Calculated properties

formula  space group  case  measured  functional  remark  result
Ag3PO4  P-43m, cubic  -  Ag3PO4 (P-43n): volume 13.68 Å³/atom (diffraction)  WC  -  volume 14.1 Å³/atom
SrMg3PbN4  P1, triclinic  ordering with P1 symmetry, 46% of pairs unlike  -  PBEsol  doubtful: it relaxed to a cell whose proportions differ from the given one's by over 8%  calculated band gap 0.29 eV
Fe6Ga2N  Fm-3m, cubic  -  -  PBEsol  -  energy of formation -0.22 eV/atom
CoRuHf3Si4  Cm  -  -  r2SCAN  -  mean distance from the Ru site to its 3 nearest neighbours 2.317 Å
Cu2HgSiSeTe3  Cm, monoclinic  biaxially strained by +3% in the (100) plane  -  HSE06  -  calculated smallest direct gap 0.556 eV
MgZn2Se3  P-3m1, trigonal  -  -  LDA  -  density of states within about 0.4 eV of the Fermi level 0.297 states/eV per atom
PtGe2O4  P21/c  -  -  rev-vdW-DF2  doubtful: the gap is so narrow that the bands may be inverted  mean electron mass 0.43 m_e
Sr4ZnCdSi4O2S12  P-4, tetragonal  -  -  HSE06  -  calculated smallest direct gap 4.493 eV; hole mass (harmonic mean over directions) 1.285 m_e; shear modulus (Hill average) 16.64 GPa; Young's modulus (Hill average) 44.35 GPa; elastic constant C11 81.27 GPa; elastic constant C12 33.82 GPa
WPtNi2Ge2  P4mm, tetragonal  -  -  PBEsol  -  energy of formation -0.15 eV/atom
Sr2Pd4As3Pb  P-4m2, tetragonal  biaxially strained by -0.75% in the (110) plane  -  r2SCAN  -  density of states within about 0.2 eV of the Fermi level 0.534 states/eV per atom; mean in-plane stress, positive in tension -0.821 GPa
cubic double perovskite Ba2ZnWO6  -  -  -  HSE06  -  calculated band gap 4.55 eV
Sc3Ag3Te2Se4  C2/m, monoclinic  -  -  HSEsol  -  calculated smallest direct gap 1.751 eV
Co3AsO8  R-3m  at 20 GPa  -  LDA  -  density of states within about 0.4 eV of the Fermi level 0.697 states/eV per atom; spin polarisation near the Fermi level -59.74 %; largest spin moment on one atom 0.526 μB
TlNbO4  P2/c  on the lattice of InNbO4  -  HSE06  -  calculated band gap 3.89 eV
TiCoNiCu  Pmmm, orthorhombic  -  -  PBEsol+SOC  -  density of states within about 0.2 eV of the Fermi level 0.252 states/eV per atom
hcp Mg  P63/mmc  +1% biaxial strain in the (0001) plane  unstrained Mg (hcp, P63/mmc): highest zone-centre phonon 7.23 THz, or 241 cm⁻¹ (290 K, Γ3+ mode, from force-constant fit to measured phonon data)  PBEsol  doubtful: the k-mesh, or the interpolation on it, may be too coarse; without LO-TO splitting  top optical phonon 256 cm-1
K4Au2PBi  Amm2, orthorhombic  uniaxially strained by -2% along [100]  -  PBEsol  -  energy relative to the unstrained cell 0.425 meV/atom; uniaxial stress, positive in tension -0.201 GPa
RbLuS2  P63/mmc  -  -  PBEsol  -  density 5.331 g/cm³; mean distance to the nearest neighbour 2.831 Å; lattice constant a 3.933 Å; lattice constant c 15.10 Å; mean distance from the Lu site to its 6 nearest neighbours 2.690 Å
Cs2SrCdSb2  P-4m2, tetragonal  -  -  DD-PBE0  -  calculated band gap 1.25 eV
cubic BaSi2  -  at 3 GPa  BaSi2 (phase not stated) at ambient pressure: band gap 1.3 eV (indirect, approximate)  PBEsol  -  calculated band gap 0.00 eV
Sc2CoGaGe  C2/m, monoclinic  lattice fixed to that of Sc2CoSiGe  -  r2SCAN  -  mean distance to the nearest neighbour 2.477 Å; mean distance from the Ga site to its 9 nearest neighbours 2.628 Å
CdV2S6  C2/m, monoclinic  lattice fixed to that of MnV2S6  -  rev-vdW-DF2  -  mean distance to the nearest neighbour 2.311 Å; mean distance from the Cd site to its 6 nearest neighbours 2.589 Å
Hf4Ta4MnFe7  P-43m, cubic  -  -  SevenNet-l3i5 (machine-learned potential)  -  energy of formation -0.30 eV/atom
AlTe  Fm-3m, cubic  -  -  BEEF-vdW  -  density of states within about 0.2 eV of the Fermi level 0.463 states/eV per atom; mean Fermi velocity 9.431 10⁵ m/s